Compound  Space group  Functional  Mean atomic volume [A^3/atom]  measured
As16Te3  R-3m  r²SCAN+rVV10  23  -
Ni₇Ta  P6̄m2, #187  r²SCAN  11  -
Mn3O2F4  C2/m  r²SCAN+U  12  -
Sc₆GeTe₂Se₃  C2/m, #12  r²SCAN  22  -
Ruddlesden-Popper Cu₂K₃F₇  -  r²SCAN+U  14  volume 14.77 Å³/atom (diffraction)
Sm3Co4Sn13  Pm-3n  r²SCAN  22  -
Cs₂SiTe₂Se  C2/m, #12  r²SCAN+rVV10  42  -
Sr2MgZn2  P4/mbm  r²SCAN  30  -
CdCeCsS₃  Cmcm, #63  r²SCAN+rVV10  30  -
Zn₁₂Ag₃Ti  P4/mmm, #123  r²SCAN  15  -
MnC2O4·3H2O  Pcca  r²SCAN+U+rVV10  10  volume 10.62 Å³/atom (292 K, diffraction)
Ir₄MgSc₅  P4/mmm, #123  r²SCAN  18  -
NiRh2Te2  Ibam  r²SCAN  17  -
GaCdDy  P6̄2m, #189  r²SCAN  22  -
AuAgHfMg  F4̄3m, #216  r²SCAN  18  -
Rh₇La₂  R3̄m, #166  r²SCAN  18  Rh7La2 (P63/mmc): volume 17.63 Å³/atom (diffraction)
SrGa3  P63/mmc  r²SCAN  23  -
Pd₇HfGe₂  I4/mmm, #139  r²SCAN  16  -
Al₂PdY₆  P4₂/mnm, #136  r²SCAN  27  -
La3AlGe2  Pnma  r²SCAN  28  -
PuNiBa₂O₆  Fm3̄m, #225  r²SCAN+U  14  -
La3Pd4Cu4  Immm  r²SCAN  20  -
BaRh2  P63/mmc  r²SCAN  20  -
Ca2LaTaO6  R-3  r²SCAN  14  -